Computed values

Within LC-ωPBE, CdSb-type ZnAs (structure relaxed at the r²SCAN level) is found to have a calculated least direct gap of 5.51 eV.
Within RPBE, 3R-CuAlO2 (remark: of the electrons alone, at long wavelengths) is found to have a refractive index of 2.35 and a birefringence of 0.296.
Within LAK, ZnB12O14(OH)10 (P21/c, #14) is found to have a lattice constant a of 11.569 Å, a lattice constant b of 8.554 Å, a lattice constant c of 8.695 Å and a cell angle β of 102.58 degrees.
Within PBE, kieserite-type FeSO4·H2O is found to have an elastic constant C33 of 62.4 GPa, an elastic constant C44 of 22.4 GPa and an elastic constant C66 of 29.4 GPa.
grossular (Ca3Al2Si3O12) was studied in PBEsol, where its isotropic shear modulus equals 101 GPa, its isotropic Young's modulus equals 252 GPa, its isotropic Poisson's ratio equals 0.242, its elastic constant C11 equals 307 GPa, its elastic constant C12 equals 90.3 GPa and its elastic constant C13 equals 90.3 GPa. Experimentally, Ca3Al2Si3O12 (Ia-3d) has a shear modulus of 106.9 GPa (grossular garnet, 300 K), a Poisson's ratio of 0.24 (grossular), a C11 of 318.9 GPa (grossular garnet, single crystal, 300 K) and a C12 of 91.2 GPa (grossular, garnet, single crystal, 298 K, 99 mol% grossular).
Within optB86b-vdW, KAg2SbS3 (P-1) is found to have a volume of 24 Å³ per atom. Measurements on KAg2SbS3 (P-1) find a volume of 24.70 Å³/atom (293 K, diffraction).
Within rVV10, cubic SiP2O7 (Pa-3, #205) is found to have a calculated least direct gap of 5.26 eV.
goslarite (ZnSO4·7H2O) was studied in revPBE, where its isotropic shear modulus equals 9.11 GPa, its isotropic Young's modulus equals 23.0 GPa, its isotropic Poisson's ratio equals 0.263, its elastic constant C11 equals 30.7 GPa, its elastic constant C12 equals 13.6 GPa and its elastic constant C13 equals 10.0 GPa.
Within PBE, double perovskite Ba2CoWO6 is found to have a volume of 14 Å³ per atom. Experimentally, it has a volume of 13.33 Å³/atom (diffraction).
Within MS2, PtHg (P4/mmm, #123) is found to have an energy of formation of 0.0 eV per atom.
defect chalcopyrite HgIn2Se4 (geometry from r2SCAN plus rVV10 nonlocal correlation) was studied in B3LYP, where its calculated band gap equals 1.7 eV. Experimentally, it has a band gap of 1.45 eV.
Within PBE0, Ba3GeS5 (Pnma, #62) is found to have a calculated band gap of 3.9 eV. In experiments on it, the band gap is 3.0 eV (orthorhombic, single crystal).
Nb2AlC MAX phase was studied in revPBE+D3, where its lattice constant a equals 3.064 Å and its lattice constant c equals 13.754 Å. Experiment gives Nb2AlC (P63/mmc) a = 3.107, c = 13.888 Å (X-ray diffraction).
Within r²SCANh, PbCrO4 (P21/c, #14) (structure relaxed at the r²SCAN level) is found to have a calculated least direct gap of 2.80 eV. In the lab, it shows a band gap of 2.3 eV.
zincite (ZnO) was studied in LAK (remark: without LO-TO splitting), where its top optical phonon equals 537 cm⁻¹. When ZnO (P63mc) is measured, the highest zone-centre phonon is 552 cm⁻¹ (the silent B1 mode, at 10 K, by inelastic neutron scattering, on a single crystal).
2H-SnS2 (P-3m1, #164) was studied in MS2, where its isotropic shear modulus equals 14.1 GPa, its isotropic Young's modulus equals 34.3 GPa, its isotropic Poisson's ratio equals 0.217, its elastic constant C11 equals 114 GPa, its elastic constant C12 equals 27.4 GPa and its elastic constant C13 equals 2.2 GPa.
Within B3LYP, chalcopyrite ZnGeP2 (I-42d) is found to have an isotropic shear modulus of 52.6 GPa, an isotropic Young's modulus of 127 GPa, an isotropic Poisson's ratio of 0.210, an elastic constant C11 of 123 GPa, an elastic constant C12 of 46.6 GPa and an elastic constant C13 of 48.9 GPa.
Pb3Bi(PO4)3 (Cc, #9) was studied in r²SCAN0, where its calculated least direct gap equals 6.26 eV.
Within MS2, orthorhombic PtSi is found to have a lattice constant a of 5.575 Å, a lattice constant b of 3.602 Å and a lattice constant c of 5.906 Å. When it is measured, a = 5.61, b = 3.6, c = 5.95 Å (powder, X-ray diffraction, on the paper's own axes).
NaVSi2O6 (C2/c, #15) was studied in optB88-vdW, where its energy of formation equals -2.7 eV per atom.
alpha-Na2IrO3 was studied in RPBE, where its energy of formation equals -1.1 eV per atom.
Cs2CrO4 (Pnma, #62) was studied in PBEsol, where its volume equals 21 Å³ per atom. When it is measured, the volume is 20.71 Å³/atom (diffraction).
orthorhombic CoP was studied in RPBE, where its isotropic shear modulus equals 104 GPa, its isotropic Young's modulus equals 263 GPa, its isotropic Poisson's ratio equals 0.261, its elastic constant C11 equals 331 GPa, its elastic constant C12 equals 126 GPa and its elastic constant C13 equals 109 GPa.
orthorhombic perovskite CaZrO3 was studied in r²SCAN0, where its calculated band gap equals 6.8 eV.